Calculated properties

potassium copper sulfide KCu3S2 [No. 12]; rev-vdW-DF2; unit cell dimension a 14.547 Å; length of lattice vector b 3.883 Å; unit-cell parameter c 8.207 Å; unit cell parameter beta 113.40 degrees [lab value: a = 14.773, b = 3.946, c = 8.182 Å (single crystal, X-ray diffraction, on the paper's own axes)]
rubidium copper vanadium sulfide RbCu2VS4 [No. 40]; rVV10; unit cell dimension a 7.377 Å; length of lattice vector b 18.129 Å; unit-cell parameter c 5.438 Å [lab value: a = 7.382, b = 18.187, c = 5.413 Å (293 K, diffraction, on the paper's own axes)]
beta-selenium tetrachloride; BEEF-vdW, with its ensemble's spread; E_form -0.47 eV atom⁻¹ [lab value: formation enthalpy = -183 kJ/mol (298 K)]
palladosilicide (palladium silicide); vdW-DF3-opt2; volume 14.2 Å³/atom [lab value: volume = 13.94 Å³/atom (diffraction)]
omeiite (OsAs2) [No. 58], structure from r2SCAN relaxation; HISS; calculated minimum direct energy gap 1.91 eV
TiCoSn [F-43m]; r2SCAN+rVV10; volume 17.2 Å³/atom [lab value: volume = 18.08 Å³/atom (diffraction)]
ilmenite-type magnesium metasilicate; r2SCAN0; calculated minimum direct energy gap 9.86 eV [lab value: MgSiO3 (enstatite, Pbca): band gap = 8.8 eV (300 K, normal-incidence specular reflectance)]
NdPt2 [Fd-3m]; MS2; volume 18.9 Å³/atom [lab value: volume = 18.98 Å³/atom (diffraction)]
crocoite (lead chromate); r2SCAN+D3 (remark: D3 may have made this false); volume 14.4 Å³/atom [lab value: volume = 14.62 Å³/atom (diffraction)]
NiTa2O6 [P42/mnm]; BLYP; ε∞ 6.48
calcium zinc phosphide CaZn2P2 [No. 164]; r2SCAN; unit cell dimension a 4.012 Å; unit-cell parameter c 6.811 Å [lab value: a = 4.038, c = 6.836 Å (trigonal P-3m1 Zintl phase, powder X-ray diffraction refinement)]
rock salt hafnium monocarbide [No. 225]; PBE+D3; C33 533 GPa; C44 175 GPa; C66 175 GPa [lab value: C44 = 180 GPa (B1 NaCl, 298 K)]
bismuth molybdenum oxide Bi2Mo2O9 [No. 14]; r2SCANh; calculated minimum direct energy gap 3.80 eV [lab value: band gap = 3.1 eV]
Mn2Al3Si3O11(OH)3 [No. 11]; vdW-DF2; spin moment of manganese 4.22 Bohr magnetons
tetraiodosilane [No. 205]; RPBE (remark: it relaxed far from the starting structure); E_form -0.45 eV atom⁻¹ [lab value: formation enthalpy = -199.2 kJ/mol (298 K)]
chalcopyrite copper iron sulfide; vdW-DF2 (remark: without LO-TO splitting); maximum zone-center phonon frequency (no LO-TO splitting) 323 1/cm
chalcopyrite cadmium tin arsenide; HSEsol; compression modulus 60 GPa
Li2In2SiSe6 [No. 9]; HSE06; calculated minimum direct energy gap 2.50 eV [lab value: band gap = 2.54 eV (powder)]
spinel CoCr2O4 [Fd-3m], on the r2SCAN+U structure; RPA; cohesive energy per atom 5.07 eV atom⁻¹
alpha-calcium fluoride; r2SCAN0; calculated VBM–CBM gap 10.67 eV [lab value: band gap = 12.0 eV]
nickel; optB88-vdW; sound velocity, longitudinal 6.01 km s⁻¹; transverse sound velocity 3.20 km s⁻¹; Debye characteristic temperature 476 K [lab value: longitudinal speed of sound = 6040 m/s (298 K), transverse speed of sound = 2990 m/s (polycrystal, unmagnetized), Debye temperature = 472 K (resistivity)]
potassium metavanadate [No. 57]; PBE0 (remark: of the electrons alone, at long wavelengths); real part of the refractive index 1.70; birefringence δ 0.0819 [lab value: refractive index = 1.842 (at 589 nm, middle principal value), size of the birefringence = 0.142]
cubic cadmium(II) fluoride; optB88-vdW (remark: without LO-TO splitting); maximum zone-center phonon frequency (no LO-TO splitting) 301 1/cm [lab value: highest zone-centre phonon = 315 cm⁻¹ (300 K, Raman scattering)]
BaFeSi4O10 [No. 130]; optB88-vdW, Reuss's bound, as under hydrostatic pressure; compression modulus 82 GPa [lab value: bulk modulus = 62 GPa (gillespite I (tetragonal), single crystal, isothermal, static compression)]